Calculated properties

At the GGA-PBE level, cubic perovskite KMgF3 in #221 (+0.5% biaxial strain parallel to (110)) shows a density of 2.998 g/cm3, a mean nearest-neighbor separation of 2.192 Å, a d_min(Mg–first shell) of 2.025 Å, a d_max from Mg to its first coordination shell of 2.033 Å and a strain perpendicular to the (110) plane of -0.302 %. Experiment gives unstrained KMgF3 (perovskite, Pm-3m) a density of 3.151 g/cm³ (single crystal, 298 K, bulk density).
At the PET-OMat-S (machine-learned potential) level, Pd3Si2 in #187 shows an atomic volume of 16 Å^3/atom.
At the WC level, a 2D sheet of InS (+4.5% uniaxial strain along the shortest lattice vector) shows a lowest q = 0 optical phonon frequency ν_opt (minus sign if imaginary) of 39.75 cm^-1.
According to GGA-PBE, CuBiBr4 in #166 has an atomic volume of 30 Å^3/atom.
At the r²SCAN level, C16 Zr2Fe (+0.5% [100] uniaxial strain) shows an atomic volume of 19 Å^3/atom. In experiments on unstrained Zr2Fe (I4/mcm), the volume is 19.01 Å³/atom (diffraction).
At the PET-OMat-S (machine-learned potential) level, GaAlAsSb in R3m (+2% uniaxial strain along [0001], other dimensions held) shows a lowest q = 0 optical phonon frequency ν_opt (minus sign if imaginary) of 60.33 cm^-1.
According to r²SCAN, BaLiAgGeSe4 in #82 (remark: doubtful) has a low-frequency dielectric constant of 10.
According to SevenNet-0 (machine-learned potential), Sc2Zr2O7 in #227 has a lowest q = 0 optical phonon frequency ν_opt (minus sign if imaginary) of -177.0 cm^-1.
According to GGA-PBEsol, wurtzite ZnS has a C33 of 149.2 GPa and a C44 of 28.21 GPa. As measured, ZnS (P63mc) has a C33 of 140 GPa (single crystal, ultrasonic) and a C44 of 28.6 GPa.
At the PET-OMAD-S (machine-learned potential) level, Sn2S2SeTe in #156 (P3m1 ordered phase, 30% dissimilar pairs) (remark: doubtful: it includes the strain energy of another functional's geometry) shows an E_rel (reference: P3m1 ordering, 40% unlike pairs) of 0.136 meV/atom.
According to vdW-DF-C09, GaBNP in #156 has a density of states within about 0.2 eV of the Fermi energy of 0.160 states/eV per atom and a mean magnitude of the group velocity on the Fermi surface of 11.96 10⁵ m/s.
At the GGA-PBE level, CV2 in P-3m1 shows a lowest q = 0 optical phonon frequency ν_opt (minus sign if imaginary) of 210.5 cm^-1.